DFT results

Formula, Space group, System, Functional, Result, observed
monoclinic ZrO2, P21/c, +3.6% shear strain between [010] and [001], HSE06@PBE, computed direct band gap 5.621 eV, "unstrained ZrO2 (monoclinic, P21/c): smallest direct gap = 5.3 eV (electron energy loss spectroscopy)"
zinc-blende aluminum arsenide, "F-43m, no. 216", "(001) in-plane biaxial strain of -3%, no out-of-plane cell relaxation", HSE06@PBE, computed direct band gap 3.274 eV, unstrained AlAs (F-43m): smallest direct gap = 2.9 eV (300 K)
CdI2-type hafnium disulphide, -, -, DFT (LDA), single-crystal elastic constant C33 53.69 GPa; single-crystal elastic constant C44 15.40 GPa; Poisson's ratio from the Hill-averaged bulk and shear moduli 0.207, -
Ti2Cr2AgCuS8, "Imm2, no. 44", uniaxial [100] strain of +2%, DFT-PBEsol, total magnetic moment per atom 0.4 μB/atom, -